DFT results

crystal	space group	case	functional	remark	ω$_{max}$(Γ) [cm^-1]	observed
GaBPAs	R3m	+1.2% equibiaxial strain in (0001)	r²SCAN	without LO-TO splitting	713	-
Ti2CoAl5	C2/m	-	PET-OMat-S (machine-learned potential)	without LO-TO splitting	389	-
Ba$_2$KO$_6$Cl	R-3m	-	MACE-MPA-0 (machine-learned potential)	without LO-TO splitting	581	-
Ag$_2$PbGeO$_4$	I222	-	SevenNet-0 (machine-learned potential)	without LO-TO splitting	616	-
Be$_2$ZnS$_3$	Cc	-	PET-MAD-S 1.6 (machine-learned potential)	without LO-TO splitting	578	-
LiCd$_9$	Pmmm	-	PET-MAD-S 1.6 (machine-learned potential)	without LO-TO splitting	287	-
TaSi$_3$C$_4$	R3m	-	SevenNet-l3i5 (machine-learned potential)	without LO-TO splitting	812	-
wurtzite SiC	-	wurtzite input cell	r²SCAN	without LO-TO splitting	847	SiC (3-layer polytype, F-43m): highest zone-centre phonon = 795 cm⁻¹ (Raman)
Ga$_4$BN$_2$P$_3$	R3m	-	PET-OMAD-S (machine-learned potential)	without LO-TO splitting	806	-
MoFeS$_4$Cl	P4/nmm	-	rVV10	without LO-TO splitting	428	-
Sr2CoO3H	Immm	-	PBEsol	without LO-TO splitting	1009	-
CuGa4MnSe8	R3m	-	PET-OMat-S (machine-learned potential)	without LO-TO splitting	236	-
Hg$_2$PoTe	P4/mmm	+3% strain along [110], no Poisson relaxation	r²SCAN	without LO-TO splitting	108	-
C$_3$I$_3$N$_3$	R-3c	-	HSE06+D3(BJ)	without LO-TO splitting	1496	C3I3N3 (R3m): highest zone-centre phonon = 2172 cm⁻¹ (78 K, Raman)
C22H18N2O2S4	P21/c	at 2 GPa	rVV10	without LO-TO splitting	3131	-
Mg3Cu4In	I4/mmm	-	PBEsol	without LO-TO splitting	291	-